{"compound": "cubic perovskite KZnF3", "space_group": "Pm-3m", "method": "GW (G0W0@PBE)", "calculated smallest direct gap [eV]": 8.403}
{"compound": "BP (boron monophosphide)", "space_group": "P-6m2", "method": "LDA", "remark": "doubtful: it includes the strain energy of another functional's geometry", "energy relative to the wurtzite structure [meV/atom]": 1293}
{"compound": "ordered AlAs0.6Sb0.4", "space_group": "R3m", "method": "MACE-MPA-0+D3(BJ) (machine-learned potential)", "remark": "without LO-TO splitting", "highest zone-center phonon frequency [cm⁻¹]": 361}
{"compound": "Cu3In5Al", "space_group": "P3m1", "system": "at the lattice parameters of Pt3In5Al", "method": "PBEsol", "density of states within about 0.2 eV of the Fermi level [states/eV per atom]": 0.344}
{"compound": "ScCu3In2O6", "space_group": "C2/m", "system": "+2.4% biaxial strain in the (001) plane, other dimensions held", "method": "PBEsol", "mean distance to the nearest neighbour [Å]": 1.923, "shortest distance from Cu to its first shell of neighbours [Å]": 1.831, "longest distance from Cu to its first shell of neighbours [Å]": 1.840}
{"compound": "Cd2ZnTe3", "space_group": "P-3m1", "method": "vdW-DF-cx", "volume [Å³ per atom]": 26.3}
{"compound": "TaVS5", "space_group": "Pm", "system": "at 3 GPa", "method": "PET-MAD-S 1.6 (machine-learned potential)", "volume [Å³ per atom]": 19.9}
{"compound": "PtNi2Al3", "space_group": "Fmm2", "system": "under uniaxial strain of +2.4% in the [100] direction, other dimensions fixed", "method": "CHGNet 0.3.0 (machine-learned potential)", "energy relative to the unstrained cell [meV/atom]": 4.964, "uniaxial stress, positive in tension [GPa]": 4.515}
{"compound": "CdAl2GeO6", "space_group": "R3", "method": "SevenNet-l3i5 (machine-learned potential)", "remark": "without LO-TO splitting", "highest zone-center phonon frequency [cm⁻¹]": 704}
{"compound": "Mn6GaAgN2", "space_group": "Fm-3m", "method": "LDA", "volume [Å³ per atom]": 10.2}
{"compound": "LaScO3 (lanthanum scandium oxide)", "space_group": "I4/mcm", "method": "RPBE", "calculated smallest direct gap [eV]": 3.390, "experiment": "LaScO3 (Pnma): band gap = 6.0 eV (onset of optical conductivity)"}
{"compound": "BaFCl", "space_group": "F-43m", "method": "HSE06@PBE", "calculated smallest direct gap [eV]": 7.981}